According to DFT-PBEsol, F6K2Th (#189) has a calculated lowest direct bandgap of 6.645 eV.
At the non-SCC DFTB (tight binding) level, 21R-silicon carbide (+1.5% uniaxial strain along [0001]) shows a strain-induced change in total energy of 3.284 meV atom⁻¹ and a uniaxial stress (tension positive) of 6.297 GPa.
According to DFT (LDA), In<sub>2</sub>B<sub>4</sub>N<sub>3</sub>Sb<sub>3</sub> (#156) has an electronic DOS in a window of about ±0.4 eV centered on the Fermi energy of 0.183 states/eV per atom.
At the DFT-PBEsol level, CSi3 (P3m1) (+1.2% uniaxial strain along [0001]) shows a unit-cell edge length a of 3.330 Å, a cell parameter along the c axis of 5.996 Å, a crystallographic density D<sub>x</sub> of 2.777 g/cm^3, an average nearest-neighbour interatomic distance of 2.020 Å, a shortest Si nearest-neighbour distance of 1.915 Å and a longest center-to-vertex distance in the Si coordination polyhedron of 2.359 Å.
According to PET-OMat-S (machine-learned potential), SnSiO<sub>4</sub> (#65) (+6.75% shear strain between [100] and [010]) has a lowest zone-center optical phonon frequency (negative if imaginary) of 158.1 cm-1.
At the r2SCAN+D3(BJ) level, NiAs-type magnesium selenide shows a relative energy vs. the sphalerite-type polymorph of -20.24 meV atom⁻¹.
According to DFT (LDA), HfZrSe<sub>4</sub> (#125) (remark: doubtful: the gap is so narrow that the bands may be inverted) has a directional harmonic mean hole mass ⟨1/m<sub>h</sub>*⟩⁻¹ of 0.157 mₑ.
According to Stillinger-Weber (force field), ZnTe (zinc telluride) (#181) (remark: doubtful: it relaxed to a cell whose proportions differ from the given one's by over 8%) has a lowest zone-center optical phonon frequency (negative if imaginary) of 58.48 cm-1.
According to DFT-PBE, ZrNbN<sub>2</sub> (#123) (+1.2% biaxial strain in the (001) plane) has an electronic DOS in a window of about ±0.2 eV centered on the Fermi energy of 0.470 states/eV per atom and a mean in-plane stress σ<sub>∥</sub> (positive = tensile) of 6.812 GPa.
At the DFT-PBEsol level, Fe<sub>2</sub>SSe (#11) (-2% uniaxial strain along [100]) (remark: doubtful) shows an electronic DOS in a window of about ±0.2 eV centered on the Fermi energy of 0.406 states/eV per atom.
According to DFT-PBEsol, SnGeSi<sub>2</sub>O<sub>8</sub> (#5) has a directional harmonic mean hole mass ⟨1/m<sub>h</sub>*⟩⁻¹ of 3.249 mₑ.
According to DFT (LDA), Bi3Se4 (R-3m) (-0.8% uniaxial strain along [1-100]) has an electronic DOS in a window of about ±0.2 eV centered on the Fermi energy of 0.409 states/eV per atom and a uniaxial stress (tension positive) of 0.073 GPa.
According to rev-vdW-DF2, Hf<sub>3</sub>ZrS<sub>8</sub> (#12) (+1% uniaxial strain along [001]) has a calculated electronic band gap of 0.8 eV.
According to DFT-PBEsol, La<sub>2</sub>RuAlO<sub>6</sub> (#123) has a crystallographic density D<sub>x</sub> of 7.297 g/cm^3, an average nearest-neighbour interatomic distance of 2.057 Å, a unit-cell edge length a of 3.853 Å, a cell parameter along the c axis of 7.693 Å and an average distance from the Ru site to its 6 nearest neighbors of 1.953 Å.
In experiments on unstrained MnTiO3 (ilmenite, R-3), a = 5.138, c = 14.282 Å (powder, 300 K, hexagonal setting, joint x-ray and neutron Rietveld refinement) and the density is 4.596 g/cm³ (X-ray cell). According to DFT-PBEsol, pyrophanite (manganese(II) titanate) (#148) (+2% uniaxial strain along [0001]) has a unit-cell edge length a of 5.063 Å, a cell parameter along the c axis of 14.42 Å, a crystallographic density D<sub>x</sub> of 4.693 g/cm^3, an average nearest-neighbour interatomic distance of 1.926 Å, a shortest Mn nearest-neighbour distance of 2.074 Å and a longest center-to-vertex distance in the Mn coordination polyhedron of 2.224 Å.
According to DFT-PBE, TaNbAl10 (P312) has a cell volume per atom of 16 Å3/atom.
In the lab, Be12Ta (I4/mmm) shows a band gap of 0 eV (metallic, no gap). According to DFT-PBE, Be12Ta (I4/mmm) has a calculated electronic band gap of 0.0 eV.
According to DFT-PBE, NaNbSe<sub>2</sub> (#194) has a calculated lowest direct bandgap of 1.244 eV.
According to DFT-PBEsol, PbGeTi<sub>2</sub>O<sub>6</sub> (#123) (on the lattice of PbSnTi2O6) has an average nearest-neighbour interatomic distance of 2.102 Å and an average distance from the Ge site to its 12 nearest neighbors of 2.732 Å.
According to DFT-PBE, Fe<sub>4</sub>Co<sub>3</sub>Pt (#65) (+1% uniaxial strain along [010]) has a unit-cell edge length a of 5.810 Å, a length of lattice vector b of 11.72 Å, a cell parameter along the c axis of 2.858 Å, a crystallographic density D<sub>x</sub> of 10.15 g/cm^3, an average nearest-neighbour interatomic distance of 2.478 Å and a shortest Co nearest-neighbour distance of 2.451 Å.
According to HSE06@PBE, a 2D form of GaTe (gallium(II) telluride) has an IP of 5.7 eV.
At the DFT-PBEsol level, Mg<sub>3</sub>Zn<sub>4</sub>S<sub>3</sub>Se<sub>4</sub> (#44) (-4.5% biaxial strain in the (001) plane, other dimensions held) shows a conduction-band effective mass of 0.17 mₑ.
According to DFT-PBE, Cu<sub>4</sub>OS (#215) (+1% uniaxial strain along [111]) (remark: doubtful) has a uniaxial stress (tension positive) of -0.088 GPa.
According to PET-MAD-S 1.6 (machine-learned potential), SnGe7C4 (P3m1) has a ΔE<sub>f</sub> of 0.6 eV atom⁻¹.